Computed values

Q: What does PBE give for hexagonal titanium monoaluminide (TiAl) [P-6m2] (under biaxial strain of +3% in the (0001) plane)?
A: The calculated band gap is 0.00 eV.
When unstrained TiAl (phase not stated) is measured, the band gap is 0 eV (metallic, no gap).

Task: estimate the PBE result for tetragonal Pd₂GeSi [P4/mmm] (remark: doubtful).
Answer: mean Fermi velocity 6.363 10⁵ m/s

Q: What does PET-OMat-S (machine-learned potential) give for cubic FeLaS₃ [Pm-3m]?
A: The formation energy is -1.08 eV per atom.

Q: What does PBE give for cubic nickel disilicide (NiSi₂) [Fm-3m]?
A: The density of states within about 0.2 eV of the Fermi level is 0.304 states/eV per atom and the mean Fermi velocity is 6.861 10⁵ m/s.

Task: estimate the PBE+D4 result for monoclinic In₃As₂Sb [Cm].
Answer: formation energy -0.11 eV per atom

Task: estimate the PET-OMAD-S (machine-learned potential) result for Zn7HgSe6Te2 [Amm2].
Answer: shear modulus (Hill average) 23.99 GPa and Young's modulus (Hill average) 63.04 GPa

Task: estimate the PBE+U result for rhombohedral Ni₇LaGd [R-3m].
Answer: largest spin moment on one atom 6.950 μB

Task: estimate the MACE-MPA-0 (machine-learned potential) result for orthorhombic ZnCdGeO₄ [Imma] (remark: without LO-TO splitting).
Answer: highest zone-center phonon frequency 684 cm⁻¹

Task: estimate the PBE+D3(BJ) result for a sheet of BeSiCSe.
Answer: calculated smallest direct gap 1.938 eV

Task: estimate the PET-OMAD-S (machine-learned potential) result for cubic ZnMg₃O₄ [Pm-3m] ([001]–[110] shear strain: +2.4%) (remark: without LO-TO splitting).
Answer: highest zone-center phonon frequency 524 cm⁻¹

Task: estimate the PBE result for cubic CuGeAs [F-43m].
Answer: lowest optical phonon at the zone centre (negative if imaginary) 86.36 cm⁻¹

Task: estimate the RPBE+D3 result for trigonal Al₅GaN₆ [P31m].
Answer: hole mass (harmonic mean over directions) 0.679 m_e

Task: estimate the MACE-MPA-0 (machine-learned potential) result for B2 CuPd [Pm-3m] (P = 3 GPa).
Answer: volume 13.5 Å³ per atom
Experimentally, CuPd (Pm-3m) at ambient pressure has a volume of 13.34 Å³/atom (diffraction).

Q: What does PET-OMat-S+D3(BJ) (machine-learned potential) give for hexagonal hafnium(IV) sulfide (HfS₂) [P6₃mc]?
A: The volume is 21.8 Å³ per atom.

Q: What does HSEsol give for trigonal GaIn₂PAs₂ [P3m1]?
A: The calculated band gap is 0.16 eV.

Task: estimate the r2SCAN result for RuAl2B6 [R-3m] (remark: doubtful: it includes the strain energy of another functional's geometry).
Answer: formation energy -0.01 eV per atom

Task: estimate the LAK result for trigonal Mn₂SrAs₂ [P-3m1].
Answer: net magnetic moment 0.00 μB per atom

Q: What does PBE give for hexagonal CrMoB₄ [P6/mmm] (uniaxial strain ε = +2.25% along [1-100])?
A: The lattice constant a is 3.070 Å, the lattice constant c is 6.254 Å, the density is 6.299 g/cm³, the mean distance to the nearest neighbour is 1.951 Å, the shortest distance from Cr to its first shell of neighbours is 2.290 Å and the longest distance from Cr to its first shell of neighbours is 2.318 Å.

Task: estimate the MACE-MPA-0 (machine-learned potential) result for tetragonal argentic oxide (AgO) [P4₂/mmc] (remark: without LO-TO splitting).
Answer: highest zone-center phonon frequency 413 cm⁻¹

Q: What does r2SCAN give for tetragonal Zr₂Ge₂TeO [P4mm]?
A: The volume is 18.7 Å³ per atom.

Task: estimate the LDA result for tetragonal Mn₉PtFe₂ [P4/mmm].
Answer: density of states within about 0.4 eV of the Fermi level 1.400 states/eV per atom

Task: estimate the LDA result for rhombohedral TiZrMn₂O₆ [R3] (under biaxial strain of -1.5% in the (0001) plane).
Answer: lattice constant a 5.102 Å, lattice constant c 14.15 Å, density 5.387 g/cm³, mean distance to the nearest neighbour 1.961 Å, shortest distance from Ti to its first shell of neighbours 1.885 Å and longest distance from Ti to its first shell of neighbours 2.067 Å

Q: What does r2SCAN give for trigonal Co₂Rh [P-3m1]?
A: The volume is 12.1 Å³ per atom.

Task: estimate the PBEsol result for trigonal InScYN₃ [P-3m1] (ordered P-3m1 structure with 0% unlike-atom pairs).
Answer: formation energy -1.25 eV per atom